Simulation summary

Fe_Co in CoRuTaTi (space group Pmmm, no. 47) (substituted fraction x = 1/8) was studied in r2SCAN meta-GGA, where its unit-cell parameter a equals 3.071 angstrom, its cell length b equals 4.349 angstrom, its unit-cell parameter c equals 4.380 angstrom, its average nearest-neighbor distance at the 8-coordinate dopant site equals 2.661 angstrom and its change in cell volume per atom equals -0.075 %.
Mg5VO6 (space group C2/m) was studied in r2SCAN meta-GGA, where its unit-cell parameter a equals 5.176 angstrom, its cell length b equals 8.968 angstrom, its unit-cell parameter c equals 5.174 angstrom, its ρ equals 3.937 g/cm^3, its average nearest-neighbour interatomic distance equals 2.091 angstrom and its conventional-cell β equals 109.5 deg.
Ta_Hf in Zn4FeHf (space group F-43m, no. 216) (substituted fraction x = 1/4) was studied in r2SCAN meta-GGA, where its unit-cell parameter a equals 7.012 angstrom and its average nearest-neighbor distance at the 16-coordinate dopant site equals 2.904 angstrom.
Bi_Ge in a sheet of Ge2AlTaO6 (substituted fraction x = 1/6) was studied in r2SCAN meta-GGA, where its unit-cell parameter a equals 5.030 angstrom, its thickness between the outermost atoms equals 4.196 angstrom, its average nearest-neighbor distance at the 3-coordinate dopant site equals 2.205 angstrom and its relative change in area per atom equals 2.693 %.
Nb5Zr3C4N4 (space group P1, no. 1) was studied in r2SCAN meta-GGA, where its unit-cell parameter a equals 3.116 angstrom, its cell length b equals 6.264 angstrom and its unit-cell parameter c equals 9.943 angstrom.
Mn_Cu (site 2 of 2) in Cu2Y2Te (space group P-6m2, no. 187) (5.56% Mn substitution) was studied in r2SCAN meta-GGA, where its unit-cell parameter a equals 4.125 angstrom, its unit-cell parameter c equals 7.904 angstrom, its average nearest-neighbor distance at the 3-coordinate dopant site equals 2.406 angstrom and its change in cell volume per atom equals 0.563 %.
Sb_Te in a sheet of ZrTeS4 (substituted fraction x = 1/6) was studied in r2SCAN meta-GGA, where its unit-cell parameter a equals 3.739 angstrom, its cell length b equals 6.576 angstrom, its thickness between the outermost atoms equals 2.955 angstrom, its average nearest-neighbor distance at the 6-coordinate dopant site equals 2.629 angstrom and its relative change in area per atom equals -0.283 %.
As substituting for S (site 4 of 4) in Pt5S4Se3Te3 (space group P1) (1 in 8) was studied in r2SCAN+D3(BJ), where its unit-cell parameter a equals 3.763 angstrom, its cell length b equals 6.381 angstrom, its unit-cell parameter c equals 14.01 angstrom, its average nearest-neighbor distance at the 3-coordinate dopant site equals 2.537 angstrom and its change in cell volume per atom equals -0.638 %.
Within r2SCAN meta-GGA, Pb_Al in Al4AuPt (space group P4/mmm, no. 123) (substituted fraction x = 1/16) is found to have a unit-cell parameter a of 4.235 angstrom, a unit-cell parameter c of 6.066 angstrom, an average nearest-neighbor distance at the 10-coordinate dopant site of 2.938 angstrom and a change in cell volume per atom of 2.966 %.
Within DFT (PBEsol), Mn6GeGa (space group Amm2, no. 38) is found to have a unit-cell parameter a of 4.094 angstrom, a cell length b of 5.295 angstrom, a unit-cell parameter c of 8.559 angstrom, a ρ of 8.447 g/cm^3, an average nearest-neighbour interatomic distance of 2.417 angstrom and a mean separation ⟨d⟩ between manganese and its 12 closest neighbors of 2.543 angstrom.
Within r2SCAN meta-GGA, Al3ZnHf2 (space group R-3m, no. 166) is found to have a unit-cell parameter a of 5.252 angstrom, a unit-cell parameter c of 12.60 angstrom, a ρ of 8.331 g/cm^3, an average nearest-neighbour interatomic distance of 2.739 angstrom and a mean separation ⟨d⟩ between hafnium and its 16 closest neighbors of 3.092 angstrom.
Within r2SCAN meta-GGA, RuPt (space group R-3m) is found to have a unit-cell parameter a of 2.733 angstrom, a unit-cell parameter c of 13.37 angstrom, a ρ of 17.05 g/cm^3, an average nearest-neighbour interatomic distance of 2.731 angstrom and a shortest interatomic distance of 2.731 angstrom.
In_V in VMoSe4 (space group P-3m1, no. 164) (substituted fraction x = 1/6) was studied in rVV10, where its unit-cell parameter a equals 3.402 angstrom, its unit-cell parameter c equals 25.95 angstrom, its average nearest-neighbor distance at the 6-coordinate dopant site equals 2.777 angstrom and its change in cell volume per atom equals 2.316 %.
Within r2SCAN meta-GGA, Co9Zr2Hf (space group R-3m, no. 166) is found to have a unit-cell parameter a of 4.725 angstrom, a unit-cell parameter c of 23.50 angstrom, a ρ of 9.772 g/cm^3, an average nearest-neighbour interatomic distance of 2.445 angstrom and a mean separation ⟨d⟩ between cobalt and its 6 closest neighbors of 2.363 angstrom.
P_Se (site 1 of 4) in SnVS2Se2 (space group Pm, no. 6) (12.5% P substitution) was studied in r2SCAN+D3(BJ), where its unit-cell parameter a equals 6.407 angstrom, its cell length b equals 3.529 angstrom, its unit-cell parameter c equals 11.70 angstrom, its average nearest-neighbor distance at the 3-coordinate dopant site equals 2.484 angstrom and its change in cell volume per atom equals -0.687 %.
Ge substituting for Nb in Nb2C (space group P-3m1) (1 in 18) was studied in r2SCAN meta-GGA, where its unit-cell parameter a equals 3.122 angstrom, its unit-cell parameter c equals 5.003 angstrom, its average nearest-neighbor distance at the 3-coordinate dopant site equals 2.562 angstrom and its change in cell volume per atom equals -0.214 %.
Within DFT (PBEsol), Au2Tm (space group I4/mmm, no. 139) is found to have a unit-cell parameter a of 3.665 angstrom, a unit-cell parameter c of 8.976 angstrom, a ρ of 15.50 g/cm^3, an average nearest-neighbour interatomic distance of 2.991 angstrom and a shortest interatomic distance of 2.991 angstrom. Measurements on it find a = 3.644, c = 8.896 Å (diffraction).
NbWTi2C4 (space group R-3m) was studied in r2SCAN meta-GGA, where its unit-cell parameter a equals 3.088 angstrom and its unit-cell parameter c equals 30.43 angstrom.
Within r2SCAN meta-GGA, Mg2Ca6O (space group Fm-3m, no. 225) is found to have a unit-cell parameter a of 10.24 angstrom.
Cl substituting for O in MgHOF (space group Pnma) (1 in 8) was studied in r2SCAN meta-GGA, where its unit-cell parameter a equals 10.24 angstrom, its cell length b equals 3.126 angstrom, its unit-cell parameter c equals 4.986 angstrom, its d_avg (doped site to nearest atom) equals 1.594 angstrom and its change in cell volume per atom equals 12.55 %.
Zn substituting for In (site 2 of 2) in Sc12ZrIn3 (space group P4/mmm) (1 in 6) was studied in r2SCAN meta-GGA, where its unit-cell parameter a equals 4.507 angstrom, its unit-cell parameter c equals 18.31 angstrom, its average nearest-neighbor distance at the 12-coordinate dopant site equals 3.174 angstrom and its change in cell volume per atom equals -1.008 %.
Rh_Ge in lithium niobate-type ZnGeO3 (25% Rh substitution) was studied in r2SCAN meta-GGA, where its unit-cell parameter a equals 5.051 angstrom, its unit-cell parameter c equals 13.18 angstrom, its average nearest-neighbor distance at the 6-coordinate dopant site equals 1.998 angstrom and its change in cell volume per atom equals 2.391 %.
Within r2SCAN meta-GGA, Zn7CdS6Se2 (space group P1, no. 1) is found to have a unit-cell parameter a of 3.890 angstrom, a cell length b of 6.773 angstrom and a unit-cell parameter c of 13.34 angstrom.
HgZn4Te5 (space group Cm) was studied in DFT (PBEsol), where its unit-cell parameter a equals 7.518 angstrom, its cell length b equals 4.342 angstrom and its unit-cell parameter c equals 17.95 angstrom.
Within r2SCAN meta-GGA, ZrLaSi (space group P4/nmm, no. 129) is found to have a unit-cell parameter a of 4.325 angstrom, a unit-cell parameter c of 8.067 angstrom, a ρ of 5.684 g/cm^3, an average nearest-neighbour interatomic distance of 2.973 angstrom and a mean separation ⟨d⟩ between zirconium and its 8 closest neighbors of 2.954 angstrom.
Within DFT (PBEsol), EuF3 (space group Pnma, no. 62) is found to have a unit-cell parameter a of 6.591 angstrom, a cell length b of 6.993 angstrom and a unit-cell parameter c of 4.356 angstrom. When it is measured, a = 6.616, b = 7.013, c = 4.392 Å (diffraction, on the paper's own axes).
As_N (site 3 of 4) in GaIn5N4Sb2 (space group Cm, no. 8) (25% As substitution) was studied in r2SCAN meta-GGA, where its unit-cell parameter a equals 14.83 angstrom, its cell length b equals 3.929 angstrom, its unit-cell parameter c equals 9.410 angstrom, its average nearest-neighbor distance at the 4-coordinate dopant site equals 2.589 angstrom and its change in cell volume per atom equals 11.59 %.
Within HSE06 hybrid DFT, Na2K3I5 (space group Immm, no. 71) is found to have a unit-cell parameter a of 4.806 angstrom, a cell length b of 6.969 angstrom, a unit-cell parameter c of 24.49 angstrom, a ρ of 3.230 g/cm^3, an average nearest-neighbour interatomic distance of 3.348 angstrom and a shortest interatomic distance of 3.224 angstrom.
Sr2PtNSb (space group P4/mmm) was studied in r2SCAN meta-GGA, where its unit-cell parameter a equals 5.725 angstrom and its unit-cell parameter c equals 3.765 angstrom.
Within r2SCAN meta-GGA, I substituting for Te in Cu2CdSiS2Te2 (space group C2) (1 in 8) is found to have a unit-cell parameter a of 12.31 angstrom, a cell length b of 5.836 angstrom, a unit-cell parameter c of 5.802 angstrom, an average nearest-neighbor distance at the 4-coordinate dopant site of 2.824 angstrom and a change in cell volume per atom of 1.339 %.
SiGe (space group C2, no. 5) was studied in r2SCAN meta-GGA, where its unit-cell parameter a equals 12.40 angstrom, its cell length b equals 5.548 angstrom and its unit-cell parameter c equals 8.770 angstrom.
Sn4Co (space group I4_1/acd, no. 142) was studied in DFT (PBEsol), where its unit-cell parameter a equals 6.138 angstrom, its unit-cell parameter c equals 23.01 angstrom, its ρ equals 8.180 g/cm^3, its average nearest-neighbour interatomic distance equals 2.660 angstrom and its shortest interatomic distance equals 2.660 angstrom.